First-principles data

Compound  Symmetry  Case  Functional  Remark  Result  observed
BiSbSTe2  -  As replacing Te (AsTe) (next to 3 Sb) in a sheet, 7.14% As doping  HSE06  doubtful: the k-mesh, or the interpolation on it, may be too coarse  electron affinity 5.39 eV  -
MnNa2Cl4  Pbam  -  PBE  -  lattice constant a 6.987 Å; lattice constant b 12.08 Å; lattice constant c 3.880 Å; density 2.462 g/cm³; mean distance to the nearest neighbour 2.625 Å; shortest distance between two atoms 2.499 Å  a = 6.93, b = 11.86, c = 3.86 Å (diffraction, on the paper's own axes), density 2.53 g/cm³ (Sr2PbO4 type, single crystal, flotation in toluene)
In9NiCoK  P-6m2  -  LDA  -  volume 22.4 Å³ per atom  -
3R-copper indium oxide  -  (11-20) surface plane, 5.0 Å thick layer  HSE06+D3(BJ)  -  calculated band gap 1.36 eV  -